Computed values

ScZrV2Sb2 (I4mm) was studied in SCAN+rVV10, where its average volume per atom equals 19.1 A^3/atom. Measurements on BaO3Zr (Pm-3m) find a volume of 14.73 Å³/atom (diffraction). BaO3Zr (I4/mcm) was studied in rigid-ion Morse (force field) (remark: doubtful), where its average volume per atom equals 14.8 A^3/atom. Cl6InLi2Na (R3) ((10-10) in-plane biaxial strain of -1.6%) was studied in PET-OMat-S (machine-learned potential), where its average volume per atom equals 22.5 A^3/atom. Within TM, CdS2Sn (C2) (remark: doubtful: it relaxed to a cell whose proportions differ from the given one's by over 8%) is found to have an average volume per atom of 22.0 A^3/atom.